formula	symmetry	experiment	method	result
TlF	I-43d	TlF (Pma2): volume 21.63 Å³/atom (diffraction)	r2SCAN+rVV10	volume 25.3 Å³ per atom
Ti2FeNiSb2	R3m	-	DFT-r2SCAN	net magnetic moment μ 0.00 μ_B/atom
Sr2NiRhO6	I4/m	-	DFT-r2SCAN	crystallographic density D_x 6.06 g/cm^3; decomposition energy (negative if stable) 61 meV atom⁻¹; E_coh per atom 4.91 eV per atom
double perovskite La2MnTiO6	-	-	r2SCAN+U	volume 12.8 Å³ per atom
RhTeBr	P3m1	-	DFT-HSE06	computed minimum direct band gap 2.04 eV
CuTi2TaS6	P-31m	-	r2SCAN+rVV10	computed band-gap energy 0.00 eV
Bi2AlI5	P21/m	-	r2SCAN+rVV10	volume 41.7 Å³ per atom
Ca3AsN	Pm-3m	-	r2SCAN+rVV10	heat of formation -1.32 eV per atom
Li2ZnB2O5	P1	-	DFT-HSE06	computed band-gap energy 6.01 eV
BaFe2As2	I4/mmm	-	r2SCAN+rVV10	crystallographic density D_x 6.27 g/cm^3; decomposition energy (negative if stable) -88 meV atom⁻¹; E_coh per atom 4.33 eV per atom
HgAlF5	Immm	-	DFT-HSE06	computed band-gap energy 4.91 eV
Mg3Hf2Ta2S8	Cm	-	DFT-PBEsol	crystallographic density D_x 6.77 g/cm^3
Ir3As2P4	P21/c	-	DFT-r2SCAN	volume 16.0 Å³ per atom
Ca2YSbO6	P21/c	-	DFT-r2SCAN	volume 13.1 Å³ per atom
Sm2Bi	Pnma	-	the Hubbard-I limit (on PBEsol, with multiplets scaled to measurement)	E(empty 4f) − E_F 0.40 eV; Hubbard-I lanthanide valency 3
CoReF6	R-3	-	DFT-PBE	largest atomic magnetic moment 2.47 Bohr magnetons; saturation magnetisation μ_0M_s 0.00 T